* rock-salt LiCl (Fm-3m): r2SCAN cell volume per atom 16.7 A^3/atom [experimental value: volume = 17.00 Å³/atom (diffraction)]
* InB7N8 (Cmm2), at a pressure of 4 GPa: optB86b-vdW (remark: doubtful) harmonic mean of the directional hole effective masses 0.714 m_e
* Sc2CS (P3m1), -1.5% biaxial strain in the (0001) plane: PBE cell volume per atom 19.7 A^3/atom
* CrNbN2 (R-3m), at 5 GPa: r2SCAN (remark: doubtful: it relaxed to a cell whose proportions differ from the given one's by over 8%) cell volume per atom 9.7 A^3/atom
* GaLuSrO4 (I4mm): PBE formation energy -2.65 eV atom⁻¹
* Pb4HgRh (I422), uniaxial strain ∥ [100]: +1.5%, transverse dimensions constant: r2SCAN average distance from each atom to its closest neighbor 3.025 Å, smallest first-neighbour distance of rhodium 2.870 Å, d_max from Rh to its first coordination shell 3.132 Å
* GaInZn3O6 (R3m), +2% [0001] uniaxial strain: PBE (remark: doubtful: the differences between the cells may be largely numerical noise or rounding) harmonic mean of the directional hole effective masses 0.873 m_e
* CoCuAl2 (P4mm): MACE-MPA-0 (machine-learned potential) elastic stiffness c11 109.5 GPa, elastic stiffness c12 138.2 GPa, elastic stiffness c13 97.15 GPa, elastic stiffness c33 251.7 GPa, elastic stiffness c44 87.27 GPa